DFT results

Calculations on the (112̄0) facet of CoNi₃ in R3̄m (6.1 Å thick) with hybrid DFT (HSE06) yield an E_vac − E_F of 4.13 eV.
Calculations on Rb substituting for Ba in BaFeO3 in Pm-3m (1 in 7) with PBEsol+DMFT yield a largest long-lived d-shell local moment in the paramagnetic state of 3.748 μ_B and a largest instantaneous d-electron local moment of 3.913 μ_B.
Calculations on Se substituting for Te in Rb2Cu2TiTe4 in C222 (1 in 16) with HISS yield a computed widest band gap in the vicinity of the Fermi level of 1.773 eV and a computed occupied-unoccupied gap of 1.773 eV.
Calculations on a neutral germanium antisite on the selenium site (site 1 of 7) in Sn₂Ge₂SSe₇ in P3m1 (simulation box of 36 atoms) with PBEsol+D3(BJ) (remark: doubtful: a label or description may not fit the structure that was computed) yield a computed occupied-unoccupied gap of 0.000 eV.
Calculations on a neutral oxygen-site vacancy (site 6 of 8) in MgGeNb₂O₈ in Cm (simulation box of 36 atoms) with PBEsol0 yield a computed widest band gap in the vicinity of the Fermi level of 3.764 eV and a computed occupied-unoccupied gap of 3.764 eV.
With HSEsol, we obtain for a freestanding sheet of ZrSnSe₄ a computed bandgap energy of 0.34 eV.
Calculations on a film with its surfaces parallel to the (110) planes of RuCo₂Al (thickness of about 8 Å, with substitution of the outermost Al by Ga) with hybrid DFT (HSE06) yield a DOS near E_F (about ±0.2 eV) of 0.329 states/eV per atom, a spin polarisation near the Fermi level of -17.57 % and a largest single-site spin moment (m_max) of 2.014 μ_B.
With SevenNet-l3i5 (machine-learned potential), we obtain for KInCl₃ in R3 a B_0 of 13 GPa.
With HSEsol, we obtain for VTe₂ in P3̄m1 a largest single-site spin moment (m_max) of 1.847 μ_B.
With DFT (PBEsol), we obtain for the (112̄0) facet of RuCo₃Cu in R3m (6.3 Å thick) a surface energy of 2.61 J m-2.
With hybrid DFT (HSE06), we obtain for MoRu₂Co in P6̄m2 (remark: doubtful: the run may have ended in a false, metastable or unconverged electronic or spin state) a magnetization M of 0.71 μB per atom.
With vdW-DF-cx, we obtain for the (0001) facet of MoPt₃Pd₃ in P6₃/m (4.5 Å thick) an E_vac − E_F of 5.43 eV.
Calculations on a neutral strontium-site vacancy in a sheet of SrGe₂As₂ (simulation box of 35 atoms) with hybrid DFT (HSE06) yield a conduction band minimum below the vacuum level of 4.76 eV.
Calculations on MgCd4S2Te3 in R3m with HSEsol yield a computed widest band gap in the vicinity of the Fermi level of 0.841 eV and a computed occupied-unoccupied gap of 0.841 eV.
Calculations on a barium atom occupying a rubidium lattice site (5-fold site) in RbSO₂H in C2/m (1 in every 8 substituted) with DFT (r2SCAN) yield a total spin magnetic moment of the cell of 1 μ_B and a largest single-site spin moment (m_max) of 0.320 μ_B.
With HSE12s, we obtain for the (100) facet of ScRhPtIn in I4̄m2 (10.7 Å thick) an E_vac − E_F of 3.94 eV.
Calculations on Al3InPAsSb2 in Amm2 with hybrid DFT (HSE06) yield a directionally averaged hole effective mass (harmonic mean) of 0.217 mₑ and an energy relative to the composition-weighted average of Al₄PAsSb₂ and In₄PAsSb₂ in their Amm2 forms of 20.98 meV/atom.
With DFT (r2SCAN), we obtain for BaMg2Ag4 in I4/mmm a DOS near E_F (about ±0.4 eV) of 0.364 states/eV per atom.
With r²SCAN+SOC, we obtain for a neutral zinc-site vacancy (site 1 of 2) in ordered Hg₀.₆Zn₀.₄Se in Cm (30-site supercell, all Δμ = 0 relative to the elemental phases) (remark: doubtful: it includes the strain energy of another functional's geometry) a formation energy E_f of 3.01 eV.
With vdW-DF3-opt2, we obtain for the (101) surface of PdAuIn4 in P4/mmm (7.4 Å film) a DOS near E_F (about ±0.2 eV) of 0.401 states/eV per atom.
Calculations on a tin atom occupying an arsenic lattice site in In₂Ga₂N₃As in P3m1 (1 in every 4 substituted) with DFT (LDA) (remark: doubtful) yield a DOS near E_F (about ±0.4 eV) of 0.116 states/eV per atom.
Calculations on a neutral Al-on-W antisite in Nb6WAl in Pm-3 (32-atom cell, from the pure elements) with r²SCAN+D3(BJ) yield a formation energy E_f of -1.11 eV.
With DFT (PBEsol), we obtain for a neutral indium antisite on the nickel site (site 1 of 2) in Co₃Ni₃In₂ in Amm2 (simulation box of 32 atoms) a DOS near E_F (about ±0.4 eV) of 1.218 states/eV per atom, a spin polarisation near the Fermi level of -56.03 % and a largest single-site spin moment (m_max) of 1.396 μ_B.
With DFT (PBEsol), we obtain for the (110) facet of CoNiSi in Pnma (8.8 Å thick) a magnetization M of 0.08 μB per atom.
Calculations on the (110) facet of CsCl-type OsAl (6.4 Å thick) with EV93 yield a DOS near E_F (about ±0.2 eV) of 0.963 states/eV per atom.
Calculations on a neutral K vacancy (site 2 of 2) in K3TiNb2O9 in P-3m1 (30-atom cell) with rVV10 yield a DOS near E_F (about ±0.4 eV) of 0.464 states/eV per atom.
Calculations on the (0001) facet of Fe₂Ni₇ in P3̄1m (12.0 Å thick) with DFT (r2SCAN) yield an E_vac − E_F of 4.89 eV.
Calculations on the (110) surface of SmRh in Pm-3m (9.7 Å film) with PET-OMat-S (machine-learned potential) yield a surface energy of 1.02 J m-2.
Calculations on a tungsten atom occupying a niobium lattice site in TiNbSi₄ in C2/m (25% W-doped) with DFT (r2SCAN) yield a DOS near E_F (about ±0.4 eV) of 0.393 states/eV per atom.
Measurements on undoped SiC (2H, P63mc) find a band gap of 3.2 eV. Calculations on a beryllium atom occupying a silicon lattice site in wurtzite SiC (1 in every 24 substituted) with DFT (PBEsol) yield a computed widest band gap in the vicinity of the Fermi level of 2.024 eV and a computed occupied-unoccupied gap of 0.000 eV.
With DFT (PBEsol), we obtain for an iron atom occupying a nickel lattice site (site 1 of 2) in Zr₂Ni₂P₃ in P1̄ (1 in every 8 substituted) a ΔE_sub of 0.23 eV.
Experiment gives In5P3As2 (alloy, F-43m) a band gap of 0.93 eV (film, 4 K, photoluminescence). With DFT (PBEsol), we obtain for the (11-20) surface of In5P3As2 in R-3m (7.8 Å film) a computed bandgap energy of 0.00 eV.